Simulation summary

formula	space group	case	method	remark	calculated electronic band gap [eV]	experiment
(101)-oriented alpha-copper(I) tetrabromoaluminate surface	-	10.0 Å film	r²SCAN	-	2.98	bulk CuAlBr4 (P-42c): optical gap = 4.39 eV (powder, diffuse reflectance onset)
NbNaKOF₅	P4/nmm	-	r²SCAN	-	5.05	-
(010)-oriented silver aluminum telluride surface	Pmn2₁	8.8 Å film	r²SCAN	-	0.96	bulk AgAlTe2 (chalcopyrite, I-42d): band gap = 2.35 eV
MgHgS2	Pna21	(010) surface, 8.1 Å film	HSE06	-	2.96	-
lithium hexafluoroplatinate(IV)	P4₂/mnm	(100) facet, 4.6 Å film	HSE06	-	2.71	-
NiInO₃	R3c	-	HISS	-	0.00	-
(010)-oriented RuHfSi surface	Pnma	4.0 Å film	HSEsol	-	0.00	-
(110)-oriented InZnLa₂ surface	P4/mmm	5.3 Å film	vdW-DF2	-	0.00	-
(110)-oriented Ag₄Pd₅Pt surface	P4/mmm	3.9 Å film	HSE12s	-	0.00	-
(10-11)-oriented Co₆ScGe₆ surface	P6/mmm	7.5 Å film	r²SCAN	-	0.00	-
(11-20)-oriented PbCs₂F₆ surface	P-3m1	12.8 Å film	HSEsol	-	5.56	-
Ag3Te	I4/mmm	-	r2SCAN+D4+SOC	-	0.00	-
MoTa₅	P-3m1	-	HSE06	-	0.00	-
AuSrP	I-4m2	-	r2SCAN+SOC	-	0.00	-
(100)-oriented Cd₂MgS₂Se surface	Imm2	6.2 Å film	PBEsol	-	1.97	-
Na3MoO3F3	R3	-	r²SCAN	-	4.40	-
(100)-oriented ordered Cd₀.₂Zn₀.₈Te surface	I-4	9.7 Å film	HISS+SOC	-	2.35	-
RuNb₈	-	(101) slab, about 9 Å thick ({310} on the underlying cubic axes)	HSEsol	-	0.00	-
Nb₂GaAlO₈	Cm	-	PBEsol	-	3.49	-
Ga₃AlMn₁₆Ti₄	P-43m	-	r²SCAN	doubtful	0.00	-
(100)-oriented SnZr₃N surface	Cmcm	6.9 Å film	r2SCAN+rVV10	-	0.00	-
(10-10)-oriented Ga₃CoLa₃Ge₂ surface	P-62m	6.2 Å film	r²SCAN	-	0.00	-
Cd₅ZnO₆	P31m	-	HSE06	-	1.24	Cd5ZnO6 (alloy, Fm-3m): optical gap = 2.88 eV (film, optical absorption)
NbPo2H	R3m	-	rev-vdW-DF2	-	0.59	-
InAsS₂Se₂	C2	-	PBEsol	-	0.99	-
(001)-oriented V₃Ti surface	Cmcm	10.5 Å film	HSE06	-	0.00	-
Hf₄K₃CsTe₈	R3m	-	LDA	-	0.00	-
(10-10)-oriented In₂Sc₃Mg surface	P-3m1	4.3 Å film	HSE06	-	0.00	-
(100)-oriented zircon gadolinium vanadate surface	-	3.6 Å film	HSE06	-	4.85	-
(110)-oriented ZnPdNbTi surface	P4mm	5.9 Å film	HSE06	-	0.00	-
(0001)-oriented In₃ZnAg₃ surface	P6₃/mmc	6.7 Å film	HSE06	-	0.00	-
Pt₃Ru₄	I4/mmm	-	PBEsol	-	0.00	-